Simulation summary

We ran RPA@r²SCAN on ScAlN2 (P4/nmm, No. 129) and found that its E_f is -1.67 eV/atom.
When CsAgCdSe2 (Cmme, No. 67) is calculated with TASK, the calculated E_gap is 3.14 eV.
We ran BEEF-vdW on IrGe (Pnma, No. 62) and found that its volume is 16.2 Å^3/atom. Measurements on it find a volume of 15.37 Å³/atom (diffraction).
When germanium dioxide (GeO2) (I-4m2, No. 119) is calculated with PBEsol, the lowest zone-center optical phonon frequency (negative if imaginary) is 15.50 cm-1, the direction-averaged optical dielectric constant is 2.685, the direction-averaged n(0) is 1.639 and the ne − no is -0.005. Experimentally, GeO2 (P42/mnm) has an electronic permittivity of 4.4 (along c). Experimentally, GeO2 (amorphous) has a refractive index of 1.607 (at 589 nm). Experimentally, GeO2 (hexagonal, P3121) has a size of the birefringence of 0.04.
We ran LDA on CrB-type niobium monoboride (Cmcm, No. 63) and found that its electronic DOS in a window of about ±0.2 eV centered on the Fermi energy is 0.241 states/eV per atom and its Fermi-surface average of vF is 5.802 10⁵ m/s.
When Cu2TlAlSeS3 (P1, No. 1) is calculated with r²SCAN+rVV10+SOC, the volume is 20.7 Å^3/atom.
We ran PBEsol on MgZn2Te3 (Cmc21, No. 36) (remark: without LO-TO splitting) and found that its ω_max(Γ) is 277 cm-1.
When lithium antimonide (Li3Sb) (Fm-3m, No. 225) (+2.4% shear strain between [110] and [001]) is calculated with r²SCAN, the calculated E_gap is 1.03 eV. Experimentally, unstrained Li3Sb (β, Fm-3m) has a band gap of 1.25 eV.
When Ag2TlInI4 (P2/m, No. 10) is calculated with PBEsol (remark: doubtful), the me* is 0.27 m_e.
We ran r²SCAN on SiGe2 (C2221, No. 20) and found that its highest zone-center phonon frequency of the computed cell is 405.8 cm-1 and its alloy formation energy referenced to the P43212 phases of germanium and silicon is 20.59 meV per atom.
When Rb4HClBr2 (P2/m, No. 10) is calculated with optB88-vdW (remark: doubtful), the hole eff. mass (directional harmonic avg.) is 4.243 m_e.
When Nb4Pd (C2/m, No. 12) is calculated with r²SCAN, the lowest zone-center optical phonon frequency (negative if imaginary) is 79.44 cm-1.